compound; symmetry; case; theory; remark; formation energy [eV/atom]; experimental value
LuCuSi; P63/mmc; -; SOGGA; -; -0.70; -
TaNbS4; P-3m1; 4/4 superlattice; HSE06+D3(BJ); -; -1.28; -
full-Heusler FeCo2Al; -; -; PBEsol; -; -0.35; FeCo2Al (alloy, Pm-3m): formation enthalpy = -90 kJ/mol, or -0.2332 eV/atom (298 K, high-temperature direct synthesis calorimetry)
Ce2Co2SiGeH2; P4mm; 1/1 superlattice; r2SCAN; -; -0.66; -
D022 TiAl3; I4/mmm; -; RPA@r2SCAN; -; -0.40; formation enthalpy = -149.6 kJ/mol (from fcc Al and alpha-Ti)
YLu; P-3m1; 4/4 superlattice; PBEsol; -; 0.01; -
Hf2Sc4CuAu; Pmmm; 1/1 superlattice; HSE06; doubtful: it includes the strain energy of another functional's geometry; -0.23; -
SnPbMg2Se2Te2; P3m1; 2/2 superlattice; LDA; doubtful: it includes the strain energy of another functional's geometry; -0.60; -
ZrTiTe2; P-6m2; 1 + 1 superlattice; r2SCAN-L; -; -0.80; -
CaCdSi2O6; P4/mmm; 2/2 superlattice; HSE06; -; -2.40; -
delafossite CuInO2; R-3m; -; r2SCAN; -; -1.33; -
Sr2FeRuO6; Fm-3m; -; RPA@r2SCAN; -; -2.13; -